formula  symmetry  system  method  result  experiment
Sr3PrMn4O12  Amm2  -  PBE+U  volume 12 Å³ per atom  -
TiNbHfO6  P3m1, no. 156  -  PBEsol  net moment 0.1 μB per atom  -
Sr2Ga3Al5  P2  at 2 GPa  PBEsol  volume 21 Å³ per atom  -
Y2Ni8GaAl  Cmmm  -  LDA  density of states within about 0.4 eV of the Fermi level 0.654 states/eV per atom  -
Cs2LiGaH4F2  C2/m  -1% uniaxial strain along [001]  PET-MAD-S 1.6 (machine-learned potential)  energy relative to the unstrained cell 0.297 meV/atom; uniaxial stress, positive in tension -0.561 GPa  -
ordered Cd0.25Mg0.5Zn0.25S0.75Se0.25  Cm, no. 8  (001) in-plane biaxial strain of -1.2%  PBEsol+D3(BJ)  mean electron mass 0.20 electron masses  -
hexagonal tungstic oxide  P6/mmm, no. 191  -  PBEsol  bulk modulus 186 GPa  WO3 (P21/c): bulk modulus = 27 GPa
MnP-type NiSi  Pnma  +1% uniaxial strain along [010]  PBEsol  longest distance from Ni to its first shell of neighbours 2.662 Å; mean transverse strain -0.434 %  -
Cr2TiGe6  C222, no. 21  (001) in-plane biaxial strain of -4.5%  PBE  lattice constant a 4.610 Å; lattice constant b 7.938 Å; lattice constant c 6.814 Å; density 7.827 g/cm³; mean distance to the nearest neighbour 2.595 Å; shortest distance from Ge to its first shell of neighbours 2.571 Å  -
B2 iron rhodium  Pm-3m, no. 221  (001) in-plane biaxial strain of -4.5%  PBEsol  volume 13 Å³ per atom  unstrained FeRh (Pm-3m): volume = 13.41 Å³/atom (diffraction)
Ga3PAsSb  Cm, no. 8  -  HSE06@PBE  calculated smallest direct gap 1.125 eV  -
Ir2Y  Fd-3m, no. 227  at the lattice parameters of YAl2  PBE  density of states within about 0.2 eV of the Fermi level 0.718 states/eV per atom  -